Calculated properties

BiSeI [Pnma, #62]
functional: GGA-PBE
theoretical energy gap: 1.57 eV
measured: optical gap = 1.32 eV (light polarised E perpendicular to c)

Zr [Fm-3m], (001) surface, 6.7 Å film
functional: MS2
theoretical energy gap: 0.00 eV
measured: bulk Zr (P63/mmc): band gap = 0 eV (a metal, no gap)

PdSbSe [P2₁3, #198], (001) facet, film thickness 6.3 Å
functional: r2SCAN+rVV10
remark: doubtful: the gap is so narrow that the bands may be crossed or inverted
theoretical energy gap: 0.09 eV
measured: bulk PdSbSe (phase not stated): band gap = 0 eV (a metal, no gap)

Sc3Al2N5 [C2/m], (100) surface, 8.8 Å film
functional: GGA-PBEsol
theoretical energy gap: 0.00 eV

Al₃As₂Sb [P3m1, #156], (112̄0) facet, film thickness 4.1 Å
functional: HSE06@PBE
theoretical energy gap: 2.40 eV

ordered Ge₀.₅Si₀.₅O₂ [Cmmm, #65], (010) facet, film thickness 9.3 Å
functional: PBE0@PBE
theoretical energy gap: 4.52 eV

AgBiO₃ [R3̄, #148]
functional: r2SCAN+D4
theoretical energy gap: 0.00 eV
measured: optical gap = 0.8 eV (diffuse reflectance)

Al₂Ga₄Se₃S₃ [Cm, #8]
functional: HSE06@PBE
theoretical energy gap: 2.11 eV

Hf₄AgZnGa₆ [C2/m, #12]
functional: GGA-PBE
theoretical energy gap: 0.00 eV

InGaZnO₄ [R3m, #160], (112̄0) facet, film thickness 5.0 Å
functional: vdW-DF2
theoretical energy gap: 1.13 eV
measured: bulk InGaZnO4 (phase not stated): band gap = 3.4 eV

Mg₂ZnO₃ [C2/m, #12], (100) facet, film thickness 6.4 Å
functional: HSE06@PBE
theoretical energy gap: 3.99 eV

wurtzite ZnTe, (112̄0) facet, film thickness 10.7 Å
functional: HSE06@PBE
theoretical energy gap: 2.81 eV
measured: ZnTe (P63mc): optical gap = 3.13 eV (nanostructure, 1.5 nm, (11-20) face, UV-Vis absorption)

HgZnS2 [P3m1], (11-20) surface, 3.9 Å film
functional: HSE06@PBE
theoretical energy gap: 3.24 eV

FeAsS [P21/c], (100) surface, 5.2 Å film
functional: DFT-LDA
remark: doubtful
theoretical energy gap: 0.00 eV
measured: bulk FeAsS (P21/c): band gap = 0.78 eV

h-MgO, (101̄0) facet, film thickness 9.1 Å
functional: HSE
theoretical energy gap: 4.45 eV
measured: bulk MgO (rock-salt, Fm-3m): band gap = 8.0 eV (approximate value)

Na₃In₂CoO₆ [C2/m, #12]
functional: HSE
theoretical energy gap: 4.05 eV

YIn₂GaN₄ [Cm, #8], (010) facet, film thickness 8.9 Å
functional: r²SCAN
theoretical energy gap: 0.92 eV

Al2GaPAs2 [Imm2]
functional: HSE06@PBE
theoretical energy gap: 2.11 eV

MgYGa [P6̄2m, #189], (101̄0) facet, film thickness 18.5 Å
functional: r²SCAN
theoretical energy gap: 0.00 eV

ZrPtSi [Pnma, #62]
functional: GGA-PBEsol
theoretical energy gap: 0.00 eV

C14 Laves phase TaCo₂, (101̄0) facet, film thickness 8.3 Å
functional: GGA-PBE
theoretical energy gap: 0.00 eV

La2CdSnO6 [P21/c], (001) surface, 6.0 Å film
functional: PBE0@PBE
theoretical energy gap: 4.24 eV

In3GaN4 [Pm]
functional: GGA-PBE
theoretical energy gap: 0.00 eV

PbCdSnTe₃ [P3m1, #156], (112̄0) facet, film thickness 8.8 Å
functional: AM05
theoretical energy gap: 0.61 eV